Crystal; Space group; Case; measured; Theory; Result
TaNbGe(001); Pnma; 12.7-Å-thick slab; -; PBEsol; density of states within about 0.2 eV of the Fermi level 0.568 states/eV per atom
ordered InAs0.875Sb0.125; R3; N_{As} defect (site 2 of 3), site fraction 1/14; -; HSE06; calculated gap between filled and empty levels 0.031 eV
GeSi5; R32; -; -; LDA; energy of formation 0.0 eV/atom
LaYGe3; Cmcm; -; -; HSE06; density of states within about 0.2 eV of the Fermi level 0.437 states/eV per atom
La4ZnCd2HgSi4; C2; -; -; r2SCAN; volume 24 Å³/atom
dilithium peroxide; P-6m2; -; LiO (P63/mmc): volume = 8.47 Å³/atom (diffraction); PBEsol; volume 8 Å³/atom
RbLi2AcBiSb; C2/m; -; -; HSE06; elastic Debye temperature 189.6 K
Mg2SeI2; P-3m1; two-dimensional crystal, 1L; -; HISS+SOC; ionization energy 6.7 eV